MgPt₈ in I4/mmm | r²SCAN | lattice constant a 8.352 Å | lattice constant c 3.934 Å | density 19.18 g/cm³ | mean distance to the nearest neighbour 2.751 Å
Hf₃Pt₂NiAl₃ in P6̄2m | MS-PBEl | density of states within about 0.2 eV of the Fermi level 0.289 states/eV per atom
TiCoNi2 in P4/mmm, on the lattice of TiNi2Pd | LAK (remark: doubtful) | net magnetic moment 0.2 μB per atom
Hf3ZrO8 in R-3m, at 10 GPa | r²SCAN | lattice constant a 3.529 Å | lattice constant c 34.58 Å | density 10.08 g/cm³ | mean distance to the nearest neighbour 2.154 Å | shortest distance from Hf to its first shell of neighbours 2.149 Å | longest distance from Hf to its first shell of neighbours 2.159 Å
ordered NiAl₀.₅In₀.₅ in Pmma, +3.6% shear strain between [010] and [100] | HSE06 | density of states within about 0.4 eV of the Fermi level 0.324 states/eV per atom | energy relative to the unstrained cell 2.978 meV/atom | shear stress 1.704 GPa
Mg₂SiS₄ in P3̄m1 | HSE06 | calculated band gap 3.4 eV
ZrGe in F4̄3m | RPA@r²SCAN | energy relative to the Pnma structure 1139 meV/atom
ordered Sc₂Te₀.₇₅Se₂.₂₅ in C2, +3% biaxial strain in the (010) plane | MACE-MPA-0 (machine-learned potential) | volume 27 Å³ per atom
stannite Cu₂CdSnTe₄ | SOGGA | calculated band gap 0.0 eV
MnCu₂Ga in Fm3̄m, started as I4/mmm | r²SCAN | density 8.059 g/cm³ | mean distance to the nearest neighbour 2.563 Å | lattice constant a 5.920 Å | shortest distance from Cu to another atom 2.563 Å
ScInPbI₆ in P312 | r²SCAN | volume 44 Å³ per atom
L12 CoPt₃, +1.5% uniaxial strain along [110] | r²SCAN | volume 15 Å³ per atom [lab value: unstrained CoPt3 (Pm-3m): volume 14.06 Å³/atom (diffraction)]